DFT results

At the r2SCAN level, A-site-ordered perovskite YCu₃Mn₄O₁₂ shows a density of 6.07 g/cm³, a cohesive energy of 5.06 eV/atom and a states at Fermi level of 0.20 per eV per atom.

According to r2SCAN+U, monoclinic Na₅Cr₃O₈ [C2] has a volume of 10.4 Å³/atom.

At the PBE level, RbIF6 [Fm-3m] shows a volume of 28.9 Å³/atom.

At the r2SCAN level, tetragonal Rb₆Cr₅S₈ [I4mm] shows a density of 3.25 g/cm³, an energy above competing phases of 37 meV/atom and a cohesive energy of 3.47 eV/atom.

At the r2SCAN level, tetragonal ruthenium disulphide [I4̄m2] shows an energy of formation of -0.43 eV/atom. In experiments on RuS2 (Pa-3), the formation enthalpy is -49.2 kcal/mol (298 K).

At the HSE06 level, cubic boron phosphate [F4̄3m] shows a calculated least direct gap of 7.74 eV.

According to r2SCAN+U+rVV10, trirutile cobalt antimonate has a density of 6.55 g/cm³ and an energy above competing phases of -135 meV/atom.

According to PBE, CsCrCl3 [Pm-3m] has a volume of 26.2 Å³/atom. In experiments on CsCrCl3 (P63mc), the volume is 28.38 Å³/atom (diffraction).

At the r2SCAN level, tetragonal Na₂CoH₅ [I4mm] shows a net moment of 0.00 μB/atom.

At the r2SCAN level, monoclinic LaCuSnS₃ [P2₁/m] shows an energy of formation of -1.25 eV/atom.

According to DD-r2SCANH with spin-orbit coupling, orthorhombic CsK₂AuO₂ [Pnma] has an excess of the least direct gap over the band gap by DD-r2SCANH of 0.07 eV.

At the r2SCAN+D4 level, rhombohedral Ge₂Te [R3m] shows a net moment of 0.00 μB/atom.

According to r2SCAN+rVV10, orthorhombic Mn(SeH)₂ [Fdd2] has a volume of 19.5 Å³/atom.

At the r2SCAN+rVV10 level, orthorhombic Au₂InBSe₄ [I222] shows a density of 7.52 g/cm³ and a cohesive energy of 3.66 eV/atom.

According to r2SCAN, tetragonal NaRhSb [P4/nmm] has an energy of formation of -0.51 eV/atom.

At the r2SCAN level, cubic strontium metasilicate [Pm3̄m] shows a density of 5.55 g/cm³ and a cohesive energy of 5.99 eV/atom. When SrSiO3 (monoclinic, C2/c) is measured, the density is 3.65 g/cm³.

At the r2SCAN+rVV10 level, TaMoCl7 [P42/mmc] shows an energy of formation of -1.38 eV/atom.

According to r2SCAN+rVV10, orthorhombic Na₂NiO₂ [Immm] (spin-restricted) has a density of 4.04 g/cm³ and a cohesive energy of 3.97 eV/atom.

At the r2SCAN level, triclinic Pb₂TiReO₆ [P1̄] shows a volume of 12.5 Å³/atom.

According to PBE, antiperovskite Cr₃PtN has a density of 10.42 g/cm³, an energy above competing phases of -15 meV/atom, a cohesive energy of 5.02 eV/atom and a states at Fermi level of 0.83 per eV per atom.

At the r2SCAN level, tetragonal Hf₂Os₂CuAl₂ [I4mm] shows a volume of 15.8 Å³/atom.

At the PBE level, Ni6Ga2Si [P-62m] shows a shear modulus of 61.7 GPa and a Young's modulus of 165 GPa.

At the HSE06 level, orthorhombic Ba₄InNbO₈ [Cmmm] shows a calculated least direct gap of 4.74 eV.

At the r2SCAN level, triclinic Li₄Ag₂F₁₁ [P1̄] shows a density of 3.72 g/cm³, an energy above competing phases of 77 meV/atom and a cohesive energy of 3.29 eV/atom.